Crystal, Symmetry, System, Method, Remark, Result, experiment
zinc blende SiGe, -, -, DFT (LDA), -, formation energy 0.01 eV per atom, -
1T-HfS₂, -, -, PBE+D3(BJ), -, elastic constant C33 43.18 GPa; elastic constant C44 12.07 GPa; Poisson's ratio (Hill average) 0.209, -
La₃FeAl₂O₉, "P4/mmm, tetragonal", "+2% uniaxial strain along [001], other dimensions held", DFT-PBEsol, -, "density of states within about 0.4 eV of the Fermi level 0.181 states/eV per atom; spin polarisation near the Fermi level -52.17 %; largest spin moment on one atom 2.228 μB; energy relative to the unstrained cell 4.359 meV/atom; uniaxial stress, positive in tension 6.621 GPa", -
rutile-type CoF₂, -, -, DFT-PBE, -, volume 12.0 Å³ per atom, volume 11.68 Å³/atom (diffraction)
cubic SrTiO3, Pm-3m, -, PET-OMAD-S (machine-learned potential), without LO-TO splitting, highest zone-center phonon frequency 520 cm⁻¹, "highest zone-centre phonon 544 cm⁻¹ (cubic perovskite, single crystal, 300 K, infrared ellipsometry)"
InGaAlP₃, "Imm2, orthorhombic", -, GFN1-xTB (tight binding), -, volume 23.1 Å³ per atom, -
Cr₄AlSnC₂, "P-6m2, hexagonal", +1.2% biaxial strain in the (0001) plane, DFT-PBEsol, -, "density of states within about 0.2 eV of the Fermi level 0.974 states/eV per atom; spin polarisation near the Fermi level -6.11 %; largest spin moment on one atom 0.593 μB; energy relative to the unstrained cell 3.670 meV/atom; mean in-plane stress, positive in tension 4.043 GPa", -
PtSi₂C₂Sn, "Imm2, orthorhombic", -, r2SCAN+SOC, doubtful, density of states within about 0.2 eV of the Fermi level 0.129 states/eV per atom, -
Na₂MnCoAs₂, "P-4m2, tetragonal", +0.8% biaxial strain in the (110) plane, DFT-PBEsol, doubtful, strain normal to the (110) plane -0.310 %, -
WMo₃S₁₂, -, sheet, revPBE, -, work function 5.12 eV, -
2H-CuGaO₂, -, -, DFT-r2SCAN, -, static dielectric constant 9.8, -
Ga₂S₂Te, "I4₁md, tetragonal", -, DFT-PBE, -, volume 27.0 Å³ per atom, -
body-centered cubic V, -, -, DFT-PBEsol, doubtful, shear modulus (Hill average) 39.52 GPa; Young's modulus (Hill average) 111.2 GPa; Poisson's ratio (Hill average) 0.407; longitudinal speed of sound in a polycrystal 6.210 km/s; transverse speed of sound in a polycrystal 2.459 km/s; elastic Debye temperature 353.3 K, "shear modulus 46.7 GPa (A2), Young's modulus 130 GPa (bcc), Poisson's ratio 0.365 (isotropic mean value), longitudinal speed of sound 6 km/s (polycrystal, 293 K), transverse speed of sound 2.76 km/s (293 K), Debye temperature 383 K (A2)"
MoReS2Se2, Pm, +2.4% biaxial strain in the (001) plane, PBE+D3(BJ), -, lattice constant a 5.753 Å; lattice constant b 3.222 Å; lattice constant c 12.38 Å; density 7.296 g/cm³; mean distance to the nearest neighbour 2.444 Å; shortest distance from Se to its first shell of neighbours 2.492 Å, -
In2Si3O9, P63/mcm, -, HSE06@PBE, -, calculated band gap 4.21 eV, -
Zr₂TiC₃, "P-3m1, trigonal", -, DFT-PBE, -, volume 12.1 Å³ per atom, -
Cs₂SbCl₆, "I4₁/amd, tetragonal", -1.5% biaxial strain in the (100) plane, DFT-PBEsol, -, volume 30.1 Å³ per atom, -
ZnCdGeSiO₆, "R3, rhombohedral", +2% uniaxial strain along [0001], DFT-PBEsol, -, volume 10.4 Å³ per atom, -
CsCl-type CaPd, -, -, SCAN, -, volume 21.3 Å³ per atom, -
Heusler MnCo2Si, Fm-3m, -, DFT-r2SCAN, -, bulk modulus 238 GPa, -
NbSSe, "P6₃mc, hexagonal", -, GFN1-xTB (tight binding), -, density of states within about 0.2 eV of the Fermi level 1.491 states/eV per atom, -
SnO₂, "P3₂21, trigonal", -, LDA+U, doubtful, hole mass (harmonic mean over directions) 2.758 m_e, -
Co₆SnGeSi, "P-6, hexagonal", -, MACE-MPA-0 (machine-learned potential), -, elastic constant C44 70.35 GPa; Poisson's ratio (Hill average) 0.368; longitudinal speed of sound in a polycrystal 5.071 km/s; transverse speed of sound in a polycrystal 2.315 km/s; elastic Debye temperature 333.1 K, -
VMoN2, P-3m1, +2% uniaxial strain along [0001], SevenNet-l3i5 (machine-learned potential), -, "energy relative to the unstrained cell 8.368 meV/atom; uniaxial stress, positive in tension 14.00 GPa", -
Mo₂SeTe₃, "P3m1, trigonal", -2% uniaxial strain along [0001], DFT (LDA), -, volume 22.2 Å³ per atom, -
Mg₂Zn₃Cd₃O₈, "Pm, monoclinic", -, SevenNet-l3i5 (machine-learned potential), -, volume 14.0 Å³ per atom, -
GeSi₃, "R3m, rhombohedral", +0.75% biaxial strain in the (0001) plane, DFT-PBEsol, without LO-TO splitting, highest zone-center phonon frequency 483 cm⁻¹, "Si0.75Ge0.25 (diamond-type random alloy, Fd-3m): highest zone-centre phonon 502 cm⁻¹ (film, 300 K, Raman scattering)"
NbGa3, I4/mmm, -, DFT-PBE, -, volume 16.1 Å³ per atom, "volume 15.65 Å³/atom (293 K, diffraction)"
Bi2TeI, R-3m, -1.2% biaxial strain in the (0001) plane, PBE+D3(BJ), -, "energy relative to the unstrained cell 1.504 meV/atom; mean in-plane stress, positive in tension -0.570 GPa", -
patronite VS4, C2/c, -, DFT-HSE06, -, calculated smallest direct gap 1.613 eV, band gap 1.0 eV (approximate)
FePd₂PtNi₄, "P4mm, tetragonal", +2.25% uniaxial strain along [001], DFT-PBE, -, mean transverse strain -0.841 %, -
Bi4SeS, P3m1, -, DFT (LDA), -, density of states within about 0.4 eV of the Fermi level 0.441 states/eV per atom, -